Calculated properties

compound; symmetry; case; method; remark; result; experiment
benzene I (C6H6); -; -; r²SCAN+rVV10; -; hole mass (harmonic mean over directions) 2.381 m_e; -
As2 Ga1 In2 P1; I-4m2; -; PBEsol; -; formation energy -0.22 eV per atom; -
CoNi2Sn3 intermetallic; P-3m1; -; AM05; -; density of states within about 0.2 eV of the Fermi level 0.492 states/eV per atom; -
ζ-Fe2N-type CV2; -; at 2.5 GPa; LDA; -; density of states within about 0.4 eV of the Fermi level 0.683 states/eV per atom; -
1T-TiTe2; P-3m1; -1% uniaxial strain along [11-20]; HISS; -; calculated band gap 0.00 eV; unstrained TiTe2 (P-3m1): band gap 0 eV (metallic, no gap)
TlIrS2; P63/mmc; -; LDA; -; lowest optical phonon at the zone centre (negative if imaginary) 21.75 cm⁻¹; -
Al5 As4 In1 P2; P3m1; +2% uniaxial strain along [1-100]; PBEsol; -; "hole mass (harmonic mean over directions) 0.260 m_e; energy relative to the unstrained cell 2.913 meV/atom; uniaxial stress, positive in tension 2.066 GPa"; -
Rh4Ru5 intermetallic; I4/mmm; -; PET-OMat-S (machine-learned potential); -; "shear modulus (Hill average) 170.7 GPa; Young's modulus (Hill average) 423.7 GPa; elastic constant C11 530.0 GPa; elastic constant C12 92.06 GPa; elastic constant C13 195.7 GPa; elastic constant C33 432.4 GPa"; -
hexagonal WO3; P6/mmm; +3.38% shear strain between [1-100] and [0001]; r2SCAN; -; "energy relative to the unstrained cell 3.410 meV/atom; shear stress 2.152 GPa"; -
Ga2 S1 Sb2 Se5; P-3m1; +0.5% uniaxial strain along [11-20]; HSE12s; -; calculated band gap 0.00 eV; -
K2NiF4-type Sr2RuO4; -; -; MS1; -; calculated band gap 0.00 eV; -
Ag2CuInS4 (silver copper indium sulfide); Fmm2; -; HSE06; doubtful: it includes the strain energy of another functional's geometry; energy relative to the I-4 order -4.555 meV/atom; -
ScAgAlSn intermetallic; Pmmm; -; r2SCAN; -; volume 19.4 Å³ per atom; -
VPt3Zn2 intermetallic; P4/mmm; -1.6% biaxial strain in the (001) plane; SevenNet-l3i5 (machine-learned potential); -; "energy relative to the unstrained cell 5.408 meV/atom; mean in-plane stress, positive in tension -3.824 GPa"; -
FePd5Sb (iron palladium antimonide); P4/mmm; -2.25% uniaxial strain along [110], other dimensions held; HSE06; -; calculated band gap 0.00 eV; -
fluorite-type CoSi2; Fm-3m; -; PBEsol; -; "density of states within about 0.2 eV of the Fermi level 0.340 states/eV per atom; mean Fermi velocity 7.579 10⁵ m/s; shear modulus (Hill average) 73.33 GPa; Young's modulus (Hill average) 195.5 GPa; elastic constant C11 262.8 GPa; elastic constant C12 160.9 GPa"; Young's modulus 160 GPa, C11 225 GPa (single crystal, 298 K, ultrasonic), C12 138 GPa (single crystal, 298 K, ultrasonic)
Ag2CuF4 (silver copper fluoride); Cmce; +0.5% biaxial strain in the (001) plane; SevenNet-0 (machine-learned potential); doubtful: it relaxed to a cell whose proportions differ from the given one's by over 8%; volume 16.2 Å³ per atom; -
PdCuAuIn intermetallic; Pmmm; -; r2SCAN; -; longest distance from Pd to its first shell of neighbours 2.884 Å; -
KBaMo6S6 (potassium barium molybdenum sulfide); P-6; -; PBEsol; -; lowest optical phonon at the zone centre (negative if imaginary) 61.34 cm⁻¹; -
Ru12AlSi3; P4/mmm; on the lattice of Ni12AlSi3; PBEsol; -; density of states within about 0.4 eV of the Fermi level 1.049 states/eV per atom; -
C2 Cd1 Fe1 O6; R-3; -; r2SCAN; -; magnetic moment 0.40 μB per atom; -
CeCo2Ga2; I4/mmm; -; PBEsol+SOC; -; "density of states within about 0.2 eV of the Fermi level 1.561 states/eV per atom; largest spin moment on one atom 0.013 μB"; -
As7 Bi1 O12; P1; -; r²SCAN+D3(BJ); -; electron effective mass 1.32 electron masses; -
Cs4RbKAs2 (cesium rubidium potassium arsenide); P-62m; -; PET-OMat-S (machine-learned potential); -; volume 47.6 Å³ per atom; -